TaNi3 in Pmmn, -2.4% uniaxial strain along [010] / EAM (force field) / average volume per atom: 11.8 Å³/atom; vs expt.: unstrained TaNi3 (Pmmn): volume = 12.22 Å³/atom (diffraction)